DFT results

Formula  Symmetry  System  Method  Remark  Result  experimental value
antiperovskite Mg3NAs  -  -  PET-OMAD-S (machine-learned potential)  -  formation energy from the elements -0.80 eV per atom  -
Pt4Pd3Si  I4/mmm  -  PBEsol  -  min. optical phonon freq. at Γ (imag. as negative) 74.27 cm^-1  -
ordered K0.5Li0.5SnBr3  R3  -  r2SCAN  without LO-TO splitting  maximum zone-center phonon frequency (no LO-TO splitting) 191 cm^-1  -
ordered Al0.5Ga0.5Pd  Cmcm  -  AM05  -  formation energy from the elements -0.75 eV per atom  -
LiTiRuBi  F-43m  -  PBEsol  -  average electron effective mass 0.42 mₑ  -
Heusler VRu2Ga  -  -  HISS  doubtful  calculated lowest direct band-gap energy E_dir 1.601 eV  -
Hf3S3SeTe2  P31m  -  r2SCAN+D3(BJ)  -  unit-cell edge length a 6.516 Å; c-axis lattice parameter 6.328 Å; mass density 6.893 g/cm^3; avg. NN distance rNN 2.630 Å; distance from tellurium to the closest atom in its first coordination shell 2.880 Å; d_max from Te to its first coordination shell 2.880 Å  -
WMoIrRh  Pmmm  -  PBEsol  -  electrical resistivity at 300 K 7.0 μΩ cm  -
intermetallic VMo  Fd-3m  -  PBEsol  -  electrical resistivity at 300 K 6.2 μΩ cm  -
Rb2Ca2SbBi  P4mm  -  HSE06  -  elastic constant C33 28.59 GPa; elastic constant C44 6.63 GPa; isotropic Poisson ratio (VRH) 0.270; longitudinal wave velocity of the polycrystalline aggregate 2.860 km/s; shear sound speed (polycrystalline) 1.604 km/s; elastic-constant Debye temperature TD 152.6 K  -
intermetallic SrPtAl2  R3m  -  PBEsol  -  bulk modulus K 67 GPa  -
KNa2PO4  I-42m  on the lattice of KNa2AsO4  HSE06  -  calculated lowest direct band-gap energy E_dir 5.771 eV  -
C49-TiSi2  -  ε_[001] = +1.5%, uniaxial  r2SCAN  -  volume per atom 14.3 Å3/atom  unstrained TiSi2 (Fddd): volume = 14.14 Å³/atom (diffraction)
CdAl4P4Te  R3m  -  r2SCAN+D4  -  volume per atom 22.6 Å3/atom  -
CdAsP  C2  -  PET-MAD-S 1.6 (machine-learned potential)  -  GH 22.59 GPa; Hill-averaged Young's modulus 57.53 GPa; isotropic Poisson ratio (VRH) 0.274; longitudinal wave velocity of the polycrystalline aggregate 3.796 km/s; shear sound speed (polycrystalline) 2.119 km/s; elastic-constant Debye temperature TD 243.4 K  -
hafnium gallium germanide (Hf2GaGe3)  R-3m  -  r2SCAN  -  product of resistivity and electron mean free path along the c direction 15.86 10⁻¹⁶ Ω m²  -